GGA-PBEsol run on M-niobia finished: computed minimum vertical band gap = 1.869 eV; vs lab value: Nb2O5 (orthorhombic T-phase, Pbam): band gap 3.42 eV (powder, UV-vis spectroscopy)
HSE run on Mo1 Pt3 Se8 (space group C2/m, no. 12) (remark: doubtful: the average over energy may be far from the value at the Fermi level itself, and can even change the other way) finished: density of states within about 0.4 eV of the Fermi energy = 0.217 states/eV per atom